Calculated properties

Calculations on ordered W₀.₂₅Mo₀.₇₅O₃ (space group Pm) (under uniaxial strain of -1.5% in the [100] direction) with HSE06@PBE yield a calculated minimum direct band gap of 3.591 eV.

Calculations on HfSrO₃ (space group Cmcm) with PBE0@PBE yield a calculated minimum direct band gap of 6.545 eV. Measurements on HfSrO3 (Pnma) find a band gap of 6.1 eV (film, spectroscopic ellipsometry).

With MACE-MPA-0 (machine-learned potential), we obtain for La3TaO7 (space group C2221) a V/N of 15.5 Å³ per atom.

With PBE+U, we obtain for HfCuF₆ (space group P1̄) a calculated energy gap of 0.00 eV.